compound; symmetry; theory; V/N [Å³/atom]; experimental value
wurtzite indium mononitride; -; HSE06+D3; 15; volume 15.39 Å³/atom (diffraction)
D022 TiAl3; I4/mmm; vdW-DF-cx; 16; -
Cs2HgSe2; Pbam; optB86b-vdW; 40; volume 39.83 Å³/atom (100 K, diffraction)
hexagonal InGaO3; -; SCAN; 11; volume 11.42 Å³/atom (diffraction)
monoclinic strontium chromate(VI); -; HSEsol; 14; volume 14.26 Å³/atom (diffraction)
manganous iodide; P-3m1; optB88-vdW; 33; -
B1 zirconium(III) nitride; -; rev-vdW-DF2; 12; volume 11.99 Å³/atom (diffraction)
caesium nitrate-II; -; PET-OMATPES (a learned potential that was trained on r2SCAN), at its own relaxed structure and not DFT's; 18; volume 17.70 Å³/atom (diffraction)
Ga2Sn2S5; Pna2_1; AM05; 24; volume 23.33 Å³/atom (diffraction)
perrhenic anhydride; P2_12_12_1; HSEsol; 15; volume 14.38 Å³/atom (diffraction)
bismuth selenide iodide; Pnma; GGA-PBEsol; 32; volume 32.34 Å³/atom (293 K, diffraction)
LiBa4Ga5Se12; P-42_1c; GGA-PBEsol; 27; volume 27.35 Å³/atom (93 K, diffraction)
titanite-type CaSi2O5; -; PBE0; 10; volume 10.00 Å³/atom (diffraction)
KEuSiS4; P2_1; r²SCAN; 26; volume 24.64 Å³/atom (170 K, diffraction)
antimony dioxide; Pna2_1; vdW-DF3-opt2; 13; volume 12.90 Å³/atom (diffraction)
skutterudite LaOs4Sb12; -; RPBE; 25; -
KV4O10; Cmcm; vdW-DF-cx; 13; volume 13.26 Å³/atom (diffraction)
NH6AsO4; I-42d; HSE06+D3; 9; volume 9.53 Å³/atom (diffraction)
ottemannite Sn2S3; Pnma; r2SCAN+D4; 24; volume 23.28 Å³/atom (diffraction)
rutile (titanium(IV) oxide); -; BLYP; 11; volume 10.39 Å³/atom (diffraction)
NaBaP3O9; P212121; HSE; 14; volume 14.02 Å³/atom (diffraction)
Y5Si3; P6_3/mcm; r²SCAN; 25; -
Ag2WO4; Pnn2; r²SCAN; 14; -
pyrite-type RuS2; Pa-3; r²SCAN; 15; volume 14.72 Å³/atom (diffraction)
α-dysprosium sesquisulfide; -; r²SCAN; 21; volume 21.38 Å³/atom (diffraction)
MgZn2-type HfAl2; -; optB86b-vdW; 17; -
scheelite-type barium molybdate(VI); -; BEEF-vdW; 18; volume 16.67 Å³/atom (298 K, diffraction)
TaNi3; P21/m; HSEsol; 12; TaNi3 (Pmmn): volume 12.34 Å³/atom (diffraction)
1T-zirconium disulphide; -; GGA-PBEsol; 22; -
calcium aluminum silicon nitride; Cc; revTPSS; 12; -
B2 IrAl; Pm-3m; r²SCAN; 13; -
LaAuSb2; P4/nmm; GGA-PBE; 27; volume 25.66 Å³/atom (diffraction)